Simulation summary

MACE-MPA-0+D3(BJ) (machine-learned potential) run on Lu3GaO6 (R3) finished: elastic stiffness coefficient c44 = 73.33 GPa, isotropic Poisson ratio (VRH) = 0.312, longitudinal acoustic velocity (polycrystalline average) = 5.263 km/s, polycrystalline transverse sound velocity = 2.749 km/s, Debye temperature from elastic constants = 395.4 K
PET-OMAD-S (machine-learned potential) run on La2AgGaSb4 (P-4m2) (remark: doubtful: it relaxed to a cell whose proportions differ from the given one's by over 8%) finished: elastic stiffness coefficient c44 = 11.07 GPa, isotropic Poisson ratio (VRH) = 0.375, longitudinal acoustic velocity (polycrystalline average) = 3.230 km/s, polycrystalline transverse sound velocity = 1.444 km/s, Debye temperature from elastic constants = 164.9 K
PBE run on LaAg (Pm-3m) finished: elastic stiffness coefficient c44 = 21.71 GPa, polarization-averaged intraband plasma energy = 4.854 eV, direction-averaged ρλ = 11.18 10⁻¹⁶ Ω m², isotropic Poisson ratio (VRH) = 0.375, longitudinal acoustic velocity (polycrystalline average) = 3.075 km/s, polycrystalline transverse sound velocity = 1.376 km/s; vs measured: C44 20.9 GPa (270 K, elastic constant measurement)
PET-MAD-S 1.6 (machine-learned potential) run on InSr2VO6 (P4/mmm) finished: elastic stiffness coefficient c44 = 69.19 GPa, isotropic Poisson ratio (VRH) = 0.260, longitudinal acoustic velocity (polycrystalline average) = 6.863 km/s, polycrystalline transverse sound velocity = 3.910 km/s, Debye temperature from elastic constants = 552.9 K
SevenNet-0 (machine-learned potential) run on Zn3S2Te (P3m1) finished: elastic stiffness coefficient c44 = 17.91 GPa, isotropic Poisson ratio (VRH) = 0.350, longitudinal acoustic velocity (polycrystalline average) = 4.347 km/s, polycrystalline transverse sound velocity = 2.087 km/s, Debye temperature from elastic constants = 245.1 K
PBEsol run on HgZn5STe5 (P3m1) finished: elastic stiffness coefficient c44 = 17.94 GPa, isotropic Poisson ratio (VRH) = 0.318, longitudinal acoustic velocity (polycrystalline average) = 3.591 km/s, polycrystalline transverse sound velocity = 1.854 km/s, Debye temperature from elastic constants = 204.9 K
PET-OMat-S (machine-learned potential) run on ordered Ge0.2Si0.8C (I-4m2) finished: elastic stiffness coefficient c44 = 216.2 GPa
PBE run on beta-LiPb (Pm-3m) finished: elastic stiffness coefficient c44 = 14.51 GPa, isotropic Poisson ratio (VRH) = 0.323, longitudinal acoustic velocity (polycrystalline average) = 2.510 km/s, polycrystalline transverse sound velocity = 1.284 km/s, Debye temperature from elastic constants = 150.8 K
MACE-MPA-0 (machine-learned potential) run on Ta5Nb2Ru7 (P4/mmm) finished: elastic stiffness coefficient c44 = 42.10 GPa
SevenNet-l3i5+D3(BJ) (machine-learned potential) run on LaLuO3 (P3m1), lattice parameters set to LaScO3 values finished: elastic stiffness coefficient c44 = 73.08 GPa, isotropic Poisson ratio (VRH) = 0.412, longitudinal acoustic velocity (polycrystalline average) = 4.662 km/s, polycrystalline transverse sound velocity = 1.807 km/s, Debye temperature from elastic constants = 254.3 K
MACE-MPA-0 (machine-learned potential) run on K2Ca2AsSb (P4mm) finished: elastic stiffness coefficient c44 = 8.93 GPa, isotropic Poisson ratio (VRH) = 0.285, longitudinal acoustic velocity (polycrystalline average) = 3.855 km/s, polycrystalline transverse sound velocity = 2.115 km/s, Debye temperature from elastic constants = 213.5 K
PBE run on Ag3Sn (Pm-3m), lattice parameters set to Pt3Sn values finished: elastic stiffness coefficient c44 = 59.38 GPa, polarization-averaged intraband plasma energy = 8.351 eV, direction-averaged ρλ = 8.923 10⁻¹⁶ Ω m², isotropic Poisson ratio (VRH) = 0.383, longitudinal acoustic velocity (polycrystalline average) = 4.553 km/s, polycrystalline transverse sound velocity = 1.982 km/s